Task: estimate the PBEsol result for In5N3As2 (C2, no. 5).
Answer: average volume per atom 19.6 A^3/atom

Q: What does r2SCAN give for YAgMgCa (F-43m, no. 216) (+3.6% [110] uniaxial strain)?
A: The average volume per atom is 26.8 A^3/atom.

Q: What does PBEsol give for CdZn3Mg2S2Se4 (P1, no. 1) (-4.5% biaxial strain parallel to (100))?
A: The average volume per atom is 22.0 A^3/atom.

Q: What does r2SCAN give for Co3FeCa2Si2P2 (C2, no. 5) (-2.4% biaxial strain parallel to (001))?
A: The average volume per atom is 13.7 A^3/atom.

Q: What does PET-OMAD-S (machine-learned potential) give for LuAuGe (P63mc) (+2% uniaxial strain along [1-100])?
A: The average volume per atom is 19.6 A^3/atom.
Experimentally, unstrained LuAuGe (P63mc) has a volume of 19.68 Å³/atom (diffraction).

Q: What does r2SCAN give for TiTaRu2 (Cmcm)?
A: The average volume per atom is 15.1 A^3/atom.

Q: What does HSE06 give for KLiSO4 (F-43m)?
A: The average volume per atom is 16.0 A^3/atom.
Experimentally, KLiSO4 (P63) has a volume of 14.12 Å³/atom (diffraction).

Task: estimate the r2SCAN+rVV10 result for PbPtO4 (I41md).
Answer: average volume per atom 12.3 A^3/atom

Q: What does LDA give for AgRb2GaF6 (P-3m1)?
A: The average volume per atom is 17.3 A^3/atom.

Q: What does LDA give for SrZnO2 (R-3m)?
A: The average volume per atom is 17.8 A^3/atom.
In experiments on SrZnO2 (Pnma), the volume is 13.90 Å³/atom (diffraction).

Task: estimate the PET-MAD-S 1.6 (machine-learned potential) result for TiZrRa2O6 (Fm-3m, no. 225).
Answer: average volume per atom 14.4 A^3/atom

Q: What does GAM give for ZrSc2Pt3Pd3In3 (Imm2)?
A: The average volume per atom is 18.4 A^3/atom.

Q: What does PBEsol give for Ta2ZrAsP2 (Amm2)?
A: The average volume per atom is 16.9 A^3/atom.

Task: estimate the PBEsol result for Cd2OTe (I-42d) (-1.5% biaxial strain in the (001) plane).
Answer: average volume per atom 23.1 A^3/atom

Task: estimate the PET-MAD-S 1.6 (machine-learned potential) result for Al3As2Sb (P3m1, no. 156) (at a pressure of 1 GPa).
Answer: average volume per atom 24.7 A^3/atom

Task: estimate the SCAN+rVV10 result for SrLaNO (R3m).
Answer: average volume per atom 18.0 A^3/atom

Q: What does PBEsol give for Y3NO3 (R-3m, no. 166)?
A: The average volume per atom is 15.4 A^3/atom.

Task: estimate the r2SCAN result for RuCoNbSi2 (I-4m2, no. 119).
Answer: average volume per atom 13.8 A^3/atom

Task: estimate the r2SCAN+D3(BJ) result for Na2YInO4 (P2/m).
Answer: average volume per atom 12.9 A^3/atom

Task: estimate the PET-OMAD-S+D3(BJ) (machine-learned potential) result for AlMgTlI2Br4 (C2, no. 5).
Answer: average volume per atom 31.0 A^3/atom

Q: What does r2SCAN+D3(BJ)-ATM give for Zn2PBr (I-42d, no. 122)?
A: The average volume per atom is 23.1 A^3/atom.

Q: What does PBEsol+D3(BJ) give for Sr3STe2 (I4/mmm, no. 139)?
A: The average volume per atom is 31.7 A^3/atom.

Task: estimate the optB86b-vdW result for MoPd2Ir (Cmcm).
Answer: average volume per atom 14.8 A^3/atom

Q: What does MACE-MPA-0 (machine-learned potential) give for gallium(III) antimonide (P42/mnm, no. 136)?
A: The average volume per atom is 31.7 A^3/atom.